With r²SCAN, we obtain for Al$_2$GaLu$_2$N$_5$ (R-3m, #166) (-3.6% axial strain along [1-100] at fixed cross-section) a mean nearest-neighbour distance of 2.101 Å, a minimum first-shell distance around N of 2.047 Å and a longest N–X distance (X = first-shell neighbor) of 2.275 Å.
Calculations on HgPbSe$_2$ (Cm, #8) (pressurized to 4 GPa) with r²SCAN yield a volume of 26.7 Å³/atom.
Calculations on Ag$_2$SSiTe$_2$ (Cmc2$_1$, #36) with GGA-PBEsol (remark: without LO-TO splitting) yield a maximum zone-center phonon frequency (no LO-TO splitting) of 420 cm⁻¹.
With r2SCAN+SOC, we obtain for BaZnO2 (P3121) (-3.6% uniaxial strain along [0001]) a total energy per atom referenced to zero strain of 6.352 meV per atom and a uniaxial stress (tension positive) of -3.364 GPa.
Calculations on Ag$_2$C$_4$KN$_4$Na (P2/m, #10) (pressurized to 2 GPa) with GGA-PBEsol yield a longest Ag–X distance (X = first-shell neighbor) of 2.007 Å and a relative volume change of -15.95 %.
With r²SCAN, we obtain for Au3Ga2 (P-3m1) a lowest zone-centre optic mode frequency (negative when imaginary) of 44.50 cm⁻¹.
With SevenNet-l3i5 (machine-learned potential), we obtain for inverse Heusler CoFe$_2$Ga a volume of 11.6 Å³/atom. In experiments on CoFe2Ga (Fm-3m), the volume is 11.99 Å³/atom (diffraction).
Calculations on AuIn$_2$Ti (P4/mmm, #123) (uniaxially strained by -2.4% along [001]) with PET-OMat-S (machine-learned potential) yield a volume of 19.5 Å³/atom.
Calculations on cooperite (platinum monosulfide) (-2.4% (110) biaxial strain) with M08-HX yield a computed band gap of 4.30 eV. Experimentally, unstrained PtS (P42/mmc) has an optical gap of 0.8 eV (300 K, direct).
With r²SCAN, we obtain for In3Au6Bi2Sb (P1) an enthalpy of formation of -0.11 eV atom⁻¹.
Calculations on Al$_2$CuLiSeTe$_3$ (P1, #1) with MS2 (remark: doubtful: it includes the strain energy of another functional's geometry) yield an enthalpy of formation of -0.63 eV atom⁻¹.
Calculations on AgAuLaLi (R3m, #160) (at the lattice parameters of LaPdAuAg) with r²SCAN yield a resistivity–mean free path product in the basal plane of 16.74 10⁻¹⁶ Ω m².
Calculations on Al$_7$P$_5$Sb$_2$ (R3m, #160) with PET-OMat-S (machine-learned potential) yield a G$_H$ of 37.50 GPa, a Young's modulus E in the Hill approximation of 95.02 GPa, an elastic stiffness constant C$_{11}$ of 117.9 GPa, an elastic stiffness constant C$_{12}$ of 41.28 GPa, an elastic stiffness constant C$_{13}$ of 37.52 GPa and an elastic stiffness constant C$_{33}$ of 144.7 GPa.
Calculations on Sr2GeSiN4 (I-4) (on the lattice of Ca2GeSiN4) with r²SCAN yield a lowest zone-centre optic mode frequency (negative when imaginary) of 152.7 cm⁻¹, a direction-averaged optical dielectric constant of 4.903, a n$_∞$ (orientational average) of 2.214 and a birefringence Δn (n$_e$ − n$_o$) of -0.086.
Calculations on GaInPSb (P3m1, #156) (-1% (0001) biaxial strain) with HSE yield a computed band gap of 0.00 eV.
With LDA, we obtain for B2 rhodium aluminide (-2% (111) biaxial strain) (remark: without LO-TO splitting) a maximum zone-center phonon frequency (no LO-TO splitting) of 328 cm⁻¹.
With PBEsol+D3(BJ), we obtain for RbKCaH4 (I4mm) (remark: without LO-TO splitting) a maximum zone-center phonon frequency (no LO-TO splitting) of 1307 cm⁻¹.
Calculations on BaSrPd2As2 (P-3m1) with LDA yield a computed band gap of 0.00 eV.
Calculations on C$_3$Si$_2$Sn$_3$ (Fmm2, #42) (at the lattice parameters of Ge$_3$Si$_2$C$_3$) with LDA yield a density of states within about 0.2 eV of the Fermi energy of 0.092 states/eV per atom.
With HSE, we obtain for arsenopyrite-type AsFeTe a highest zone-center phonon frequency of the computed cell of 348.0 cm⁻¹.
Calculations on Rh5Au (P4/mmm) with LDA yield a volume of 13.9 Å³/atom.
With LDA, we obtain for CGa$_3$GeN$_3$ (Pm, #6) a direction-averaged optical dielectric constant of 6.266 and a n$_∞$ (orientational average) of 2.503.
Calculations on Cl$_6$PdTl$_2$ (Fm-3m, #225) with r²SCAN yield a lowest zone-centre optic mode frequency (negative when imaginary) of 30.05 cm⁻¹ and a birefringence Δn (n$_e$ − n$_o$) of 0.000.
Calculations on half-Heusler GePtTi (F-43m, #216) (uniaxially strained by +1.5% along [110]) with r2SCAN+D3(BJ)-ATM yield a total energy per atom referenced to zero strain of 2.321 meV per atom and a uniaxial stress (tension positive) of 2.878 GPa.
With GGA-PBEsol, we obtain for GaMnSi (I4/mmm, #139) (-2% (001) biaxial strain) a density of states within about 0.2 eV of the Fermi energy of 0.716 states/eV per atom, a total energy per atom referenced to zero strain of 10.21 meV per atom and a mean biaxial stress (tension positive) of -6.523 GPa.
With AK13, we obtain for antifluorite magnesium methanide (+1.5% (110) biaxial strain) a computed band gap of 1.15 eV.
With HSE, we obtain for gallium(III) antimonide (P4$_2$/mnm, #136) (remark: doubtful: it includes the strain energy of another functional's geometry) a total energy per atom referenced to the zinc-blende (B3) structure of 77.97 meV per atom.
Calculations on ε-Ag$_3$Sn with LAK yield a computed band gap of 0.00 eV. In the lab, it shows a band gap of 0 eV (a metal, no gap).
Calculations on corundum-type indium sulphide (-3% (11-20) biaxial strain, out-of-plane dimension fixed) with r²SCAN (remark: without LO-TO splitting) yield a maximum zone-center phonon frequency (no LO-TO splitting) of 380 cm⁻¹. Experimentally, unstrained In2S3 (beta, I41/amd) has a highest zone-centre phonon of 368 cm⁻¹ (300 K, Raman).
With HSE, we obtain for As$_5$B$_3$GaIn (Cm, #8) a computed band gap of 0.87 eV.
With rMS-RPBEl, we obtain for Mg$_3$Ti$_4$ (P6/mmm, #191) an enthalpy of formation of 0.35 eV atom⁻¹.
With HSE, we obtain for IMgSbSe$_2$ (C2/m, #12) a computed band gap of 1.91 eV.